Mg₂Cu (P6₂22); DFT-PBEsol; atomic volume 17.6 A^3/atom [measured: Mg2Cu (Fddd): volume = 18.22 Å³/atom (diffraction)]
ordered CoGa₀.₅Al₀.₅ (P4/mmm), +0.8% biaxial strain parallel to (100); PET-MAD-S 1.6 (machine-learned potential); elastic strain energy 1.337 meV per atom; half-trace of the in-plane stress tensor (compression negative) 2.431 GPa
W₂Mo₅ (C2/m), at 2.5 GPa; DFT-r2SCAN; N(E) within ~0.2 eV of EF 0.524 states/eV per atom
La₂OSe₂ (P2₁/c), -1.6% biaxial strain parallel to (001); PET-MAD-S 1.6 (machine-learned potential); atomic volume 24.2 A^3/atom
WGe₂SiO₈ (Immm), +2.4% biaxial strain parallel to (001); PET-MAD-S 1.6 (machine-learned potential); atomic volume 9.9 A^3/atom
Ti2Cl3I3 (Pm), +1.5% uniaxial strain along [010]; PBE+D3(BJ); lattice parameter along the a axis 6.344 Å; lattice parameter b 6.022 Å; unit-cell parameter c 6.953 Å; calculated density 4.066 g/cm3; mean nearest-neighbour (NN) spacing 2.541 Å; minimum distance from I to its nearest neighbors 2.743 Å
ordered Ba₀.₅Sr₀.₅ZrO₃ (R3m); DFT-PBEsol (remark: doubtful); hole effective mass (harmonic mean over directions) 1.330 mₑ
MgGePSb (R3m); DFT-r2SCAN (remark: doubtful); average band velocity magnitude at EF 3.469 10⁵ m/s
SrCd₄S₅ (R-3m); DFT-PBEsol; lattice parameter along the a axis 3.920 Å; unit-cell parameter c 47.27 Å; calculated density 5.524 g/cm3; mean nearest-neighbour (NN) spacing 2.737 Å
CuAl₃ (P4/mmm); RPBE+SOC; N(E) within ~0.2 eV of EF 0.301 states/eV per atom; average band velocity magnitude at EF 10.99 10⁵ m/s
Ge₂Sb₂SeSTe₃ (Cm); PW91 (remark: doubtful: the gap is so narrow that the bands may be crossed or inverted); computed minimum direct band gap 0.270 eV
Mn₃Pt₃SbP₂ (P-6); MACE-MPA-0 (machine-learned potential); atomic volume 16.0 A^3/atom
Cd₂AsCl (P3m1); PBE+D3(BJ) (remark: doubtful); elastic stiffness c44 5.49 GPa; Poisson's ratio (Hill) 0.427
Pt2Cu3 (R-3m); DFT-PBE; N(E) within ~0.2 eV of EF 0.482 states/eV per atom
ZrPtSe₂Te₂, 2D sheet, in-plane εxx = εyy = +3%; revTPSS (remark: doubtful); VBM depth below vacuum 5.12 eV
CuLaC₂O₆ (R-3); DFT-PBEsol; atomic volume 11.7 A^3/atom
AlTaS₄ (P-6m2); MACE-MPA-0 (machine-learned potential) (remark: doubtful: it includes the strain energy of another functional's geometry); formation energy per atom -0.67 eV atom⁻¹
SnSi5C6 (R3), +1.6% biaxial strain in the (0001) plane; MACE-MPA-0 (machine-learned potential); elastic strain energy 8.496 meV per atom; half-trace of the in-plane stress tensor (compression negative) 7.150 GPa
Mg₄CuO₅ (I4/mmm), -1% biaxial strain parallel to (001); DFT-PBEsol; (001) out-of-plane strain 0.829 %
FeCoPtNi (Pmmm), +2% biaxial strain parallel to (001); DFT-r2SCAN; total magnetic moment per atom 1.51 μ_B/atom [measured: unstrained FeCoPtNi (alloy, Fm-3m): saturation moment per atom = 1.452 μB (50 K, isothermal magnetization)]
MnFe₂Ni₉ (P-3m1), +3% biaxial strain parallel to (0001); DFT-PBEsol; atomic volume 11.1 A^3/atom
wurtzite BP (P63mc); DFT-PBE; static k value 9.2 [measured: BP (cubic, F-43m): static permittivity = 11 (298 K)]
ordered Sb₂Se₀.₅Te₂.₅ (C2/m), -0.5% uniaxial deformation along [100]; DFT (LDA); lattice parameter along the a axis 19.62 Å; lattice parameter b 4.215 Å; unit-cell parameter c 7.299 Å; calculated density 6.675 g/cm3; mean nearest-neighbour (NN) spacing 2.992 Å; minimum distance from Te to its nearest neighbors 2.976 Å
Ta₃PdSi₄ (Pm); DFT-PBEsol; calculated density 10.57 g/cm3; mean nearest-neighbour (NN) spacing 2.460 Å; lattice parameter along the a axis 5.030 Å; lattice parameter b 3.756 Å; unit-cell parameter c 6.366 Å; cell angle beta (conventional cell) 95.98 °